Simulation summary

Calculations on cubic perovskite CaHfO3 (Pm-3m) with rev-vdW-DF2 yield a computed lowest direct bandgap of 4.204 eV.

With HSE, we obtain for Pb2ZrTiO6 (Pmm2) (+0.5% equibiaxial strain in (010)) a computed lowest direct bandgap of 3.623 eV.

Experimentally, PbS0.5Se0.5 (alloy, Fm-3m) at ambient pressure has a band gap of 0.33 eV (300 K). Calculations on Pb2SSe (Pmmn) (P = 1.5 GPa) with optB88-vdW yield a computed lowest direct bandgap of 0.407 eV.

Calculations on SbGaN2 (P3m1) with HSE yield a computed lowest direct bandgap of 1.169 eV.

With PBE0, we obtain for Na2FBr (Pmmn) a computed lowest direct bandgap of 5.228 eV.

As measured, BN (hexagonal (layered), P63/mmc) has a smallest direct gap of 6.42 eV (film, 300 K, photocurrent excitation spectroscopy). Calculations on BN (P-6m2) with HSE yield a computed lowest direct bandgap of 5.843 eV.

Calculations on SnWO5 (I4mm) with LDA yield a computed lowest direct bandgap of 2.384 eV.

Measurements on CdSe (α, P63mc) find a band gap of 1.74 eV (298 K). Calculations on CdSe (P63mc) with r²SCAN+D4 yield a computed lowest direct bandgap of 1.075 eV.